Computed values

[r2SCAN] TaPt7 (C2/m): cell volume per atom = 15.5 Å^3/atom
[r2SCAN] NpSi (Pnma): cell volume per atom = 22.6 Å^3/atom [experiment: volume = 21.18 Å³/atom (diffraction)]
[r2SCAN] CrRu5Ir6 (Cmmm): cell volume per atom = 13.8 Å^3/atom
[r2SCAN] LiSrRu2O8 (C2/m): cell volume per atom = 14.8 Å^3/atom
[r2SCAN] ScZn3 (Fm-3m): cell volume per atom = 15.7 Å^3/atom
[r2SCAN] KNO (C2/m): cell volume per atom = 15.6 Å^3/atom
[r2SCAN] Fe2PdO (Ima2): cell volume per atom = 12.9 Å^3/atom
[r2SCAN+rVV10] C28H16Br4N4 (P-1): cell volume per atom = 11.6 Å^3/atom
[r2SCAN] RbK2SbF6 (R3): cell volume per atom = 19.3 Å^3/atom
[r2SCAN] Ce4HfO10 (R-3m): cell volume per atom = 12.9 Å^3/atom
[r2SCAN+rVV10] TlBaUS4 (I4mm): cell volume per atom = 29.9 Å^3/atom
[r2SCAN] SrZn2As2 (Pnma): cell volume per atom = 21.9 Å^3/atom
[r2SCAN] Sr2EuOsO6 (P21/c): cell volume per atom = 14.2 Å^3/atom
[r2SCAN] BaV2O4(SeO3)2·H2O (P21/c): cell volume per atom = 13.9 Å^3/atom
[r2SCAN+U] RbNiCr2O8 (P-3): cell volume per atom = 14.6 Å^3/atom
[r2SCAN+U] RbNa2CrO4 (I-42m): cell volume per atom = 15.5 Å^3/atom
[r2SCAN+rVV10] KTl2Br4 (P2/m): cell volume per atom = 39.2 Å^3/atom
[r2SCAN] UMn2 (Fd-3m): cell volume per atom = 16.3 Å^3/atom [experiment: volume = 15.31 Å³/atom (diffraction)]
[r2SCAN] Ba2Pd6ZnP (R-3m): cell volume per atom = 21.1 Å^3/atom
[r2SCAN] Sr2GeAsN (P21/m): cell volume per atom = 23.6 Å^3/atom
[r2SCAN] TiAuZn2 (F-43m): cell volume per atom = 15.3 Å^3/atom
[r2SCAN] Zr2NbSn (P4/mmm): cell volume per atom = 20.9 Å^3/atom
[r2SCAN+rVV10] Ba4GeP4 (P-43n): cell volume per atom = 31.2 Å^3/atom
[r2SCAN+rVV10] C15H17F2NO2 (P21): cell volume per atom = 8.6 Å^3/atom
[r2SCAN] Mg2MoO4(SeO3) (P21): cell volume per atom = 13.8 Å^3/atom
[r2SCAN+U+rVV10] C5H6MnN2O6 (P21/c): cell volume per atom = 9.5 Å^3/atom [experiment: volume = 9.85 Å³/atom (293 K, diffraction)]
[r2SCAN+rVV10] EuYbInS4 (Pnma): cell volume per atom = 26.4 Å^3/atom
[r2SCAN] CaY2Ag6 (P6/mmm): cell volume per atom = 22.4 Å^3/atom
[r2SCAN] Hf2Ru6C (Fm-3m): cell volume per atom = 14.0 Å^3/atom
[r2SCAN] Mg2In8Sn (P4/mmm): cell volume per atom = 25.8 Å^3/atom
[r2SCAN+U] Fr2TlVF6 (R-3m): cell volume per atom = 20.2 Å^3/atom
[r2SCAN+rVV10] Tl5PaS4 (C2/m): cell volume per atom = 28.4 Å^3/atom